Crystal	Space group	Functional	Result	experiment
Cu$_{2}$NiTi$_{3}$O$_{8}$	No. 212	r²SCAN+U	average volume per atom 11 Å3/atom	-
MnIrTe$_{4}$	No. 164	r²SCAN	D$_{calc}$ 8.04 g cm⁻³; signed distance to the hull of all other phases (positive above) 53 meV atom⁻¹; cohesion energy 3.59 eV atom⁻¹; N(E$_{F}$) 0.38 per eV per atom	-
Sc$_{5}$ZrN$_{4}$(21-30) slab	No. 194	r²SCAN+rVV10	WF 2.9 eV	-
TaW$_{2}$Pt$_{2}$	No. 123	r²SCAN	net spin moment 0.0 μ_B/atom	-
BaNi$_{5}$Ge$_{3}$	No. 63	r²SCAN	average volume per atom 16 Å3/atom	-
Zn$_{2}$GeTe$_{4}$(001) slab	No. 82	r²SCAN+rVV10	E$_{surf}$ 0.5 J/m²	-
AuAl	C2/m	r²SCAN	average volume per atom 18 Å3/atom	-
Mn$_{3}$Al$_{2}$Si$_{3}$O$_{12}$	No. 230	r²SCAN+U	average volume per atom 10 Å3/atom	volume 9.77 Å³/atom (103 K, diffraction)